First-principles data

compound & symmetry & experiment & theory & remark & energy of formation [eV per atom] \\
\hline
Hg3ZnS2Te2 & Amm2 & - & LDA & - & -0.27 \\
potassium sulfide & P42/mnm & K2S (Fm-3m): formation enthalpy = -380.6 kJ/mol (powder, 298.15 K, National Bureau of Standards selected value from evaluated thermochemical measurements) & r2SCAN & - & -1.15 \\
ScRu2Ga & Fm-3m & - & PBEsol & - & -0.42 \\
ScAgSn & Amm2 & - & PET-OMat-S (machine-learned potential) & - & -0.43 \\
RuRh2 & Immm & - & SCAN+rVV10 & - & 0.01 \\
AuSb & I4/mmm & - & RPA@r2SCAN & - & 0.03 \\
TaHfMoRh & P4mm & - & optB88-vdW & - & -0.47 \\
Ca2RhGaN & P4/mmm & - & RPA@r2SCAN & - & -0.47 \\
CrTiWN3 & P3m1 & - & HSE06 & - & -0.59 \\
Hf2PdN & P63/mmc & - & r2SCAN & doubtful: two programs disagree under PBEsol & -1.18 \\
RbTl2TaO4 & Cm & - & SevenNet-l3i5 (machine-learned potential) & - & -1.85 \\
TaHf2Mo3Al2 & C2 & - & SevenNet-l3i5 (machine-learned potential) & - & -0.26 \\
Fe6Co3SiGe2 & C2/m & - & HSE06 & - & -0.24 \\
Ca2ScNbO6 & R-3 & - & PBEsol & - & -3.20 \\
Rb2Ag2TiSe4 & C222 & - & r2SCAN+rVV10 & - & -1.07 \\
Mg2Cd2TeS3 & Cm & - & r2SCAN & - & -1.10 \\
Zn3ScS4 & Cmmm & - & PBEsol & - & -0.90 \\
Pt5Al3 & Cmmm & Pt5Al3 (Pbam): formation enthalpy = -704 kJ/mol (quoted from the de Boer and Pretorius compilations) & SCAN & doubtful: it includes the strain energy of another functional's geometry & -1.11 \\
HfRuPdGa & I-4m2 & - & PBEsol & - & -0.67 \\
CaGe3S4 & Pm & - & r2SCAN+rVV10 & doubtful: this method may have relaxed the cell to another structure than the given one & -0.84 \\
tellurium dioxide & P42/mbc & TeO2 (P41212): formation enthalpy = -322.7 kJ/mol & rVV10 & - & -1.07 \\
Mn5Al3 & Im-3m & - & LDA & doubtful: it includes the strain energy of another functional's geometry & 0.07 \\
Ag2CdZn3Al2S8 & P1 & - & PBEsol & - & -0.77 \\
Y6NiPdAg4 & C2/m & - & PBEsol & - & -0.42 \\